First-principles data

We ran AM05 on trigonal C4 Nb3 Si2 Ti3 (P3m1, #156) and found that its cell volume per atom is 12 Å³/atom.
When a 2D sheet of Ge1 In1 Sb1 Te4 (on the lattice of GeBiSbTe4) is calculated with PBE, the average nearest-neighbor distance is 2.976 Å, the thickness t measured between outermost atomic centres is 10.53 Å and the avg. NN distance at the In site (6 neighbors) is 3.054 Å.
We ran PBE on tetragonal O4 Si1 Sn1 (P-42_1m, #113) (on the lattice of SnGeO4) and found that its electron effective mass is 0.19 mₑ.
When Sb2STe2 (R3m) (at 3 GPa) is calculated with PET-OMat-S+D3(BJ) (machine-learned potential), the cell volume per atom is 27 Å³/atom.
We ran PBE0@PBE on trigonal Mg1 Se2 Zn1 (P3m1, #156) and found that its calculated bandgap energy is 3.4 eV.
When orthorhombic Co3 Fe2 Ni3 (Pmmm, #47) (+3% biaxial strain in the (001) plane) is calculated with CHGNet 0.3.0 (machine-learned potential), the cell volume per atom is 11 Å³/atom.
When orthorhombic PbTiO3 (lead titanate) (Amm2, #38) is calculated with CHGNet 0.3.0 (machine-learned potential) (remark: without LO-TO splitting), the highest optical phonon frequency at Γ is 533 cm⁻¹. In experiments on PbTiO3 (tetragonal perovskite, P4mm), the highest zone-centre phonon is 626.8 cm⁻¹ (ceramic, 300 K, unpolarised Raman).
When monoclinic Mo1 S4 Ti1 (P2/m, #10) (+3% biaxial strain in the (001) plane, other dimensions held) is calculated with LDA, the density of states within about 0.2 eV of the Fermi energy is 0.613 states/eV per atom, the strain energy per atom is 19.78 meV/atom and the mean in-plane stress σ_∥ (positive = tensile) is 5.499 GPa.